First-principles data

cesium nickel bromide (Cs2NiBr5) in I4mm, no. 107 by PBEsol -> volume 35.5 Å³ per atom
Li2TlNO4 in I-42m by PBEsol -> static dielectric constant 16.4
CsRbScInO4 in P2/m, no. 10, on the lattice of CsRbTlInO4 by DD-RSH-CAM -> computed band gap 4.99 eV
In2Al5As4P3 in R3m, no. 160 by PBEsol -> elastic constant C13 39.46 GPa, elastic constant C33 140.6 GPa, elastic constant C44 32.78 GPa, Poisson's ratio (Hill average) 0.279, Vickers hardness (empirical estimate) 5.670 GPa, longitudinal speed of sound in a polycrystal 5.620 km/s
potassium lithium iodide (K2Li3I5) in C2/m, no. 12 by LDA -> transverse speed of sound in a polycrystal 1.293 km/s, elastic Debye temperature 137.2 K
cesium sodium indium iodide (Cs2NaInI4) in P2/m, no. 10, +2% biaxial strain in the (001) plane by r2SCAN (remark: without LO-TO splitting) -> highest zone-center phonon frequency 102 cm⁻¹
barium calcium hydride (Ba2CaH6) in Fm-3m, no. 225 by vdW-DF3-opt2 (remark: without LO-TO splitting) -> highest zone-center phonon frequency 1194 cm⁻¹
zirconium titanium fluoride (Zr3TiF8) in R3m, no. 160 by PET-MAD-S 1.6+D3(BJ) (machine-learned potential) -> elastic constant C44 2.78 GPa, highest zone-centre vibration of the computed cell 502.2 cm⁻¹, energy of mixing from TiF2 and ZrF2 in the R3m structure 16.41 meV/atom, Poisson's ratio (Hill average) 0.184
Tl3GaO4Cl4 in Fmm2, no. 42 by r²SCAN+D3(BJ) -> mean electron effective mass 0.28 electron masses
wurtzite AlSb in P63mc, no. 186 by DD-RSH-CAM -> computed band gap 1.57 eV [experimental value: AlSb (F-43m): band gap 1.6 eV]
lutetium scandium indium nitride (LuSc2In2N5) in Imm2, no. 44 by BLYP (remark: doubtful: it includes the strain energy of another functional's geometry) -> formation energy -1.10 eV per atom
lithium thallium bismuth bromide (Li2TlBiBr6) in R-3, no. 148 by PBEsol -> static dielectric constant 13.2